Calculated properties

Crystal & Space group & Case & Functional & Remark & Result & measured \\
\hline
Ti₄C₃N & Pm3̄m & O_{N} defect, sublattice concentration 1/4 & SevenNet-l3i5 (machine-learned potential) & - & energy of substitution -2.02 eV & - \\
Ge3Si3N8 & C2 & C substituting for N (site 2 of 4), 1 in 16 & GGA-PBE & doubtful: it includes the strain energy of another functional's geometry & energy of substitution 2.55 eV & - \\
RuTiTe & F4̄3m & (110) face, 8.6-Å-thick slab & GGA-PBEsol & - & EA 3.84 eV & - \\
WZrN₂ & P6̄m2 & - & GGA-PBEsol & - & N(E) within ~0.2 eV of EF 0.386 states/eV per atom; ⟨vF⟩ 6.202 10⁵ m/s & - \\
TiSiC₂ & R3m & P_{C} defect (next to 3 Si and 1 Ti), 7.14% P doping & GGA-PBEsol & doubtful: the moment doesn't fit the electron count, so bands are partly filled on this k-mesh & cell spin magnetic moment 0.552 Bohr magnetons; maximum local spin moment 0.089 Bohr magnetons & - \\
AuH4CoO4 & P-1 & sheet, 2 layers & GGA-PBEsol & - & EA 3.09 eV & - \\
Al₅Ga & C2/m & (100) face, 12.1-Å-thick slab & BLYP & doubtful: the k-mesh, or the interpolation on it, may be too coarse & N(E) within ~0.2 eV of EF 0.408 states/eV per atom & - \\
Ti₂ZrN₃ & C2/m & (100) face, 13.0-Å-thick slab & r2SCAN meta-GGA & - & mean nearest-neighbor separation 2.104 Å; z_max − z_min of the slab's atomic positions 10.97 Å; smallest interatomic separation 1.986 Å & - \\
Mg2SiO4 & Fd-3m & - & MACE-MPA-0 (machine-learned potential) & - & atomic volume 9.8 Å³ per atom & volume 9.36 Å³/atom (diffraction) \\
HfSnO₄ & Cmmm & (100) face, 6.8-Å-thick slab & HSE06@PBE & - & calculated energy band gap 3.45 eV & - \\
SiGe₂C₂ & Cm & - & PET-OMAD-S (machine-learned potential) & - & atomic volume 13.3 Å³ per atom & - \\
beta-tin-type InSb & - & (100) face, 11.6-Å-thick slab & GGA-PBEsol & - & work function φ 4.38 eV & InSb (zinc blende, F-43m): work function 4.77 eV \\
VNbTi₂Si₈ & C222 & - & GGA-PBE & - & atomic volume 13.9 Å³ per atom & - \\
CaS & I4/mmm & biaxially strained by -1.5% in the (001) plane & HSE06@PBE & - & calculated largest spacing between adjacent energy levels near the Fermi level 3.525 eV; calculated E_gap (HOMO-LUMO) 3.525 eV & unstrained CaS (Fm-3m): band gap 4.4 eV \\
GaIn₂As₂Sb & P3m1 & (112̄0) face, 4.4-Å-thick slab & DFT-LDA & doubtful: it includes the strain energy of another functional's geometry & γ_surf 0.48 J/m2 & - \\
LaSbTe & P4/nmm & (100) surface, 10.9 Å film & DFT-LDA & doubtful & N(E) within ~0.2 eV of EF 0.454 states/eV per atom & - \\
GaInSSe & R3m & ultrathin sheet, 3 ML & PET-OMat-S+D3(BJ) (machine-learned potential) & - & cleavage energy 0.25 J/m2 & - \\
Pb₄Se₃S & Pm3̄m & - & GGA-PBE & doubtful: the cell and its end members may not have kept one structure & formation energy referenced to the Fm3̄m phases of PbS and PbSe 9.261 meV/atom & - \\
Cr₂Nb₂CN & P4mm & - & r2SCAN+rVV10 & - & N(E) within ~0.4 eV of EF 0.422 states/eV per atom & - \\
MoAsF & R3m & sheet, 1 layer & r2SCAN meta-GGA & doubtful: it includes the strain energy of another functional's geometry & formation energy from the elements -0.98 eV per atom & - \\
orthorhombic MgGeN2 & Pna21 & (100) surface, 13.7 Å film & WC & doubtful: it includes the strain energy of another functional's geometry & γ_surf 1.90 J/m2 & - \\
α-quartz SiO2 & P3221 & - & Tersoff (force field) & - & atomic volume 13.7 Å³ per atom & volume 12.57 Å³/atom (diffraction) \\
β-Si₃N₄ & - & C_{N} defect (site 2 of 2), sublattice concentration 1/16 & HSE06@PBE & - & calculated largest spacing between adjacent energy levels near the Fermi level 3.142 eV; calculated E_gap (HOMO-LUMO) 1.913 eV; cell spin magnetic moment 1 Bohr magnetons; maximum local spin moment 0.226 Bohr magnetons & undoped Si3N4 (amorphous): band gap 5.0 eV (298 K) \\
SnTi₃Na₈O₁₂ & C2 & - & GGA-PBEsol & - & formation energy from the elements -2.28 eV per atom & - \\